LDA gives the Pb_Sc defect (site 1 of 2) in YSc₄AlN₆ in Pmmm (substitution level 1/8) a computed energy gap between occupied and unoccupied states of 0.000 eV.

vdW-DF2 gives the (100) facet of UNiSb₂ in P4/nmm (film 8.6 angstroms in thickness) a net magnetic moment μ of 0.49 Bohr magnetons per atom.

r2SCAN0 gives the Ti_Sn defect in ilmenite-type CaSnO₃ (substitution level 1/8) a computed largest energy gap near the Fermi level of 6.192 eV and a computed energy gap between occupied and unoccupied states of 6.192 eV. In experiments on undoped CaSnO3 (R-3), the band gap is 4.4 eV (powder, optical absorption).

MS-PBEl gives CrRh5 in Cm an electronic density of states near the Fermi level (within about 0.4 eV) of 1.159 states/eV per atom.

r²SCAN predicts that the In_Si defect in V₂Si₂O₇ in C2/m (substitution level 1/6) has a lattice parameter a of 6.207 Å, a cell length b of 8.180 Å, a c of 4.937 Å, an average of the 4 shortest interatomic distances from the doping site of 2.029 Å and a relative variation of the volume per atom of 3.255 %.

r²SCAN predicts that NiPd₃Au₃Al in C2/c has a mixing enthalpy with respect to I4/mmm Pd₄Au₃Al and I4/mmm Ni₄Au₃Al of 24.78 meV/atom.

PBEsol predicts that the (100) surface of Zr4Zn2S in C2/m (4.4 Å film) has a surface energy of 1.88 J m-2.

HSE06 predicts that the W_Pt defect (site 3 of 3) in Pt₃Al in P4/mbm (substitution level 1/24) (remark: doubtful: the cells may differ in a second way, such as a distortion that only some of them made, so their differences needn't come from the stated change) has an electronic density of states near the Fermi level (within about 0.4 eV) of 0.354 states/eV per atom.

N12 predicts that the V_Cs× defect in CsLaSTe in R3m (28 atoms per supercell) (remark: doubtful: the moment doesn't fit the electron count, so bands are partly filled on this k-mesh) has a total spin moment ms of the cell of 0.512 μ_B and a maximum local spin moment of 0.037 μ_B.

DD-PBE0 predicts that the Pb_Sn defect (site 1 of 2) in MgZnSn₂As₄ in I-4 (substitution level 1/10) has a computed largest energy gap near the Fermi level of 0.536 eV and a computed energy gap between occupied and unoccupied states of 0.536 eV.

v2-sregTM gives a (110)-cut slab of Hf₂Pt₃Pd (ca. 7 Å thick) a work function φ of 4.52 eV.

r2SCAN+D3(BJ)-ATM predicts that the Zn_Li defect (site 3 of 3) in Li₂NbO₃ in C2/m (substitution level 1/12) (remark: doubtful: it includes the strain energy of another functional's geometry) has a substitution energy E_sub of 3.03 eV.

PBEsol gives the V_Ge× defect (site 4 of 4) in ordered Sn₀.₁₂₅Ge₀.₈₇₅ in P-4m2 (32-atom supercell, Sn-rich conditions) an E_f of 2.31 eV.

r²SCAN predicts that K substituting for Rb in Rb2AsH in Cmcm (1 in 16) has a lattice parameter a of 8.490 Å, a cell length b of 7.966 Å, a c of 8.487 Å, an average of the 2 shortest interatomic distances from the doping site of 3.012 Å and a relative variation of the volume per atom of -0.779 %.

r²SCAN predicts that the (11-20) surface of SrSn2As2 in R-3m (8.4 Å film) has a mean nearest-neighbour (NN) spacing of 2.760 Å, a distance between the top and bottom atomic planes of the slab of 6.388 Å and a minimum atomic pair distance r_min of 2.650 Å.

HSE12 gives the (100) facet of In₂AlN₃ in I-4m2 (film 8.4 angstroms in thickness) an E_vac − E_VBM of 5.96 eV.